First-principles data

| Crystal | Space group | Case | Functional | Result | expt. |
|---|---|---|---|---|---|
| AuAgRh2Hf8 | I4/mmm | - | PBEsol | lowest optical-branch frequency at the BZ center (negative for an imaginary mode) 58.64 cm⁻¹ | - |
| δ′-niobium nitride | P63/mmc | (11-20)-plane biaxial strain: +0.5% | LDA | atomic volume 10.2 Å³/atom | unstrained NbN (P63/mmc): volume 10.55 Å³/atom (diffraction) |
| Zn3V2Nb | C2/m | fixed NbV2Al3 cell | PET-OMAD-S (machine-learned potential) | lowest optical-branch frequency at the BZ center (negative for an imaginary mode) 120.4 cm⁻¹ | - |
| GaSb (gallium antimonide) | - | - | HSE06 | calculated E_gap 0.80 eV | band gap 0.8 eV (80 K, optical absorption edge) |
| SnPb3S4 | R-3m | (0001)-plane biaxial strain: +1.2% | LDA | atomic volume 24.4 Å³/atom | - |
| In3Al4P4Sb3 | R3m | - | PET-OMat-S (machine-learned potential) | lowest optical-branch frequency at the BZ center (negative for an imaginary mode) 16.49 cm⁻¹ | - |
| AlB4N5 | I-4m2 | - | QSGW | calculated direct band gap 5.927 eV | - |
| NiMg | P4/mmm | - | r2SCAN | lowest optical-branch frequency at the BZ center (negative for an imaginary mode) 281.6 cm⁻¹ | - |